Computed values

| formula | symmetry | system | theory | remark | result | experiment |
|---|---|---|---|---|---|---|
| SrTiO3 | P21/m | - | GGA-PBEsol | - | volume 16.2 Å³/atom | SrTiO3 (Pm-3m): volume 11.91 Å³/atom (diffraction) |
| orthorhombic MoNiSi(010) | Pnma | d_slab = 9.0 Å | r2SCAN+SOC | - | density of states within about 0.2 eV of the Fermi level 0.577 states/eV per atom | - |
| monoclinic Au6Ag2In(010) | C2/m | d_slab = 6.3 Å | r2SCAN meta-GGA | - | work function 4.71 eV | - |
| orthorhombic Co4BC | Fdd2 | - | r2SCAN meta-GGA | doubtful: the cell's symmetry or starting geometry may have kept it from a lower structure | formation energy 0.17 eV/atom | - |
| monoclinic HfTiW2As4 | Cm | - | GGA-PBEsol | - | volume 17.0 Å³/atom | - |
| Bi2InSb3Te9 | P3m1 | Cd substituting for Bi (site 1 of 2), 1 in 6 | rVV10 | - | substitution energy 0.29 eV | - |
| Sr2ZrGeO6 | Fm-3m | In substituting for Ge, 1 in 4 | GGA-PBEsol | doubtful: the moment doesn't fit the electron count, so bands are partly filled on this k-mesh | net spin moment of the cell 0.778 μB; largest spin moment on one atom 0.092 μB | - |
| monoclinic Ba8AuIn2(110) | C2/m | d_slab = 11.2 Å | r2SCAN meta-GGA | - | density of states within about 0.2 eV of the Fermi level 1.095 states/eV per atom | - |
| monoclinic Zr5SeS3 | Cm | - | r2SCAN meta-GGA | - | density 5.565 g/cm³; mean distance to the nearest neighbour 2.666 Å; lattice constant a 14.48 Å; lattice constant b 3.583 Å; lattice constant c 10.04 Å; β of the conventional cell 133.7 ° | - |
| SrZn3Ga2 | P6/mmm | neutral O interstitial, 36-atom cell, from the pure elements | r2SCAN meta-GGA | - | formation energy -2.95 eV | - |
| hexagonal MgAg3(0001) | P63/mmc | d_slab = 7.1 Å | EAM (force field) | - | surface energy 0.77 J/m2 | - |
| monoclinic Al3As2Sb | Pm | point defect V(Sb)⁰ (site 1 of 2), relative to the pure elements, supercell of 48 atoms | r2SCAN meta-GGA | - | formation energy 3.42 eV | - |
| hexagonal HgZnSTe | P63mc | point defect As(Te), substituted fraction x = 1/8 | DFT-LDA | doubtful: it includes the strain energy of another functional's geometry | substitution energy 1.00 eV | - |
| monoclinic AgS2 | Cc | point defect Cl(S) (site 3 of 4), substituted fraction x = 1/32 | WC | - | net spin moment of the cell 1 μB; largest spin moment on one atom 0.332 μB | - |
| orthorhombic AgTaS3 | Cmcm | - | r2SCAN-L | - | density of states within about 0.4 eV of the Fermi level 0.044 states/eV per atom | - |
| tetragonal Ti2Mn2Ir2AlGe | P-4m2 | point defect V(Ge)⁰, supercell size: 32 atoms | r2SCAN meta-GGA | - | density of states within about 0.4 eV of the Fermi level 0.499 states/eV per atom; spin polarisation near the Fermi level -5.85 %; net spin moment of the cell 10.09 μB; largest spin moment on one atom 3.279 μB | - |
| tetragonal Zn4CdIn3Ga4 | I4mm | - | DFT-LDA | - | density of states within about 0.4 eV of the Fermi level 0.392 states/eV per atom | - |
| orthorhombic CaMgSn | Pnma | - | HSE06 hybrid DFT | - | density of states within about 0.4 eV of the Fermi level 0.099 states/eV per atom | - |
| orthorhombic ZrTiPt2Si2 | Pmc21 | - | GGA-PBEsol | - | density of states within about 0.4 eV of the Fermi level 0.372 states/eV per atom; shear modulus (Hill average) 106.5 GPa; Young's modulus (Hill average) 271.8 GPa; Poisson's ratio (Hill average) 0.276; longitudinal speed of sound in a polycrystal 5.709 km/s; transverse speed of sound in a polycrystal 3.174 km/s | - |
| tetragonal Zr5Ni4Al | P4/m | - | r2SCAN meta-GGA | - | density of states within about 0.4 eV of the Fermi level 0.713 states/eV per atom | - |
| trigonal TaNbN2 | P3m1 | - | WC | - | density of states within about 0.4 eV of the Fermi level 0.205 states/eV per atom | - |
| tetragonal Zr2Pd9Zn | P4/mmm | point defect Fe(Pd) (site 4 of 4), substituted fraction x = 1/36 | GGA-PBEsol | - | substitution energy 0.94 eV | - |
| Pt3Au12Ag | P4/mmm | Zn substituting for Au (site 4 of 5), 1 in 24 | r2SCAN+D3(BJ)-ATM | - | density of states within about 0.4 eV of the Fermi level 0.303 states/eV per atom | - |
| Pd5Au7 | - | (100)-cut slab, t_film ≈ 13 Å, surface ∥ parent {10-12}_hex, Ni replacing the outermost Au | r2SCAN meta-GGA | doubtful | work function 4.99 eV | - |